DFT results

Q: What does HSE06 hybrid DFT give for trigonal Ti<sub>2</sub>MgBi<sub>2</sub>PbO<sub>9</sub> (No. 158)?
A: The volume is 12.7 Å³ per atom.

Q: What does r2SCAN+rVV10 give for tetragonal Sc<sub>2</sub>Al<sub>5</sub>Si (scandium aluminum silicide) (No. 123)?
A: The volume is 16.6 Å³ per atom.

Task: estimate the r2SCAN meta-GGA result for orthorhombic Ag<sub>2</sub>AuIrS<sub>4</sub> (silver gold iridium sulfide) (No. 55).
Answer: volume 19.7 Å³ per atom

Task: estimate the HSE06 hybrid DFT result for monoclinic GeSi<sub>8</sub> (No. 11).
Answer: volume 20.9 Å³ per atom

Q: What does r2SCAN meta-GGA give for LiGa2 (R-3m)?
A: The volume is 16.9 Å³ per atom.

Task: estimate the r2SCAN+U result for monoclinic vanadyl sulfate (No. 5).
Answer: volume 11.3 Å³ per atom
Experimentally, VO(SO4) (Pnma) has a volume of 11.70 Å³/atom (292 K, diffraction).

Q: What does r2SCAN meta-GGA give for Zr2Nb4Pb (I4/mmm)?
A: The volume is 20.1 Å³ per atom.

Task: estimate the r2SCAN+rVV10 result for trigonal CaGeSI (No. 164).
Answer: volume 29.6 Å³ per atom

Q: What does r2SCAN+rVV10 give for monoclinic YAl<sub>3</sub>N<sub>4</sub> (yttrium aluminum nitride) (No. 8)?
A: The volume is 12.2 Å³ per atom.

Task: estimate the r2SCAN meta-GGA result for Lu2PdSi3 (Pmma).
Answer: volume 18.3 Å³ per atom

Task: estimate the HSE06 hybrid DFT result for monoclinic BiMgBeO<sub>6</sub>As (No. 14).
Answer: volume 11.6 Å³ per atom

Q: What does r2SCAN+rVV10 give for CsTlBr3 (Fm-3m)?
A: The volume is 38.5 Å³ per atom.

Q: What does r2SCAN+rVV10 give for monoclinic LuLi<sub>3</sub>At<sub>6</sub> (No. 12)?
A: The volume is 35.6 Å³ per atom.

Task: estimate the r2SCAN meta-GGA result for cubic InGa<sub>3</sub>Sb<sub>4</sub> (indium gallium antimonide) (No. 215).
Answer: volume 30.4 Å³ per atom

Task: estimate the r2SCAN meta-GGA result for orthorhombic Ti<sub>2</sub>Cs<sub>3</sub>S<sub>2</sub>Br<sub>7</sub> (No. 63).
Answer: volume 33.4 Å³ per atom

Task: estimate the r2SCAN meta-GGA result for trigonal MgHf<sub>4</sub>Al<sub>4</sub>C<sub>7</sub> (magnesium hafnium aluminum carbide) (No. 164).
Answer: volume 11.9 Å³ per atom

Q: What does HSE06 hybrid DFT give for tetragonal ZrTiRu<sub>4</sub>Sn<sub>2</sub> intermetallic (No. 123)?
A: The volume is 15.8 Å³ per atom.

Q: What does r2SCAN meta-GGA give for rhombohedral Al<sub>2</sub>BC (No. 160) (spin-restricted)?
A: The volume is 10.8 Å³ per atom.

Task: estimate the HSE06 hybrid DFT result for orthorhombic calcium hafnate.
Answer: volume 12.7 Å³ per atom

Task: estimate the r2SCAN+rVV10 result for trigonal HgSb<sub>2</sub> (mercury antimonide) (No. 164).
Answer: volume 28.6 Å³ per atom

Q: What does r2SCAN+U give for hexagonal Cu<sub>3</sub>TiTa<sub>3</sub>O<sub>11</sub> (copper titanium tantalum oxide) (No. 182)?
A: The volume is 11.5 Å³ per atom.

Task: estimate the r2SCAN meta-GGA result for 2H-BaNiO3 (P63/mmc).
Answer: volume 13.2 Å³ per atom
As measured, BaNiO3 (P63/mmc) has a volume of 13.20 Å³/atom (diffraction).

Task: estimate the r2SCAN meta-GGA result for rhombohedral Cd<sub>3</sub>Ag<sub>6</sub>Sb<sub>4</sub>Se<sub>9</sub>S<sub>3</sub> (No. 146).
Answer: volume 27.6 Å³ per atom

Q: What does r2SCAN meta-GGA give for tetragonal lead hafnate (No. 87)?
A: The volume is 17.0 Å³ per atom.
As measured, PbHfO3 (Pbam) has a volume of 14.12 Å³/atom (diffraction).

Task: estimate the GGA-PBEsol result for Y4BiTe3 (Pm-3m).
Answer: volume 28.6 Å³ per atom

Q: What does r2SCAN meta-GGA give for cubic Li<sub>4</sub>RuBe<sub>12</sub>Al<sub>12</sub> intermetallic (No. 217)?
A: The volume is 12.2 Å³ per atom.

Q: What does HSE06+D3 give for AgZn2AlS4 (Pmn21)?
A: The volume is 19.9 Å³ per atom.

Q: What does r2SCAN meta-GGA give for rhombohedral InCdSbTe (No. 160)?
A: The volume is 35.3 Å³ per atom.

Q: What does r2SCAN+U give for BaMgMo3O8 (P63mc)?
A: The volume is 14.9 Å³ per atom.

Q: What does r2SCAN meta-GGA give for α-molybdenum diboride?
A: The volume is 8.7 Å³ per atom.
In the lab, it shows a volume of 8.27 Å³/atom (diffraction).

Task: estimate the r2SCAN meta-GGA result for CdZnSi2As4 (I-4).
Answer: volume 22.7 Å³ per atom

Task: estimate the r2SCAN+rVV10 result for Mg2InSbTe2 (P3m1).
Answer: volume 34.0 Å³ per atom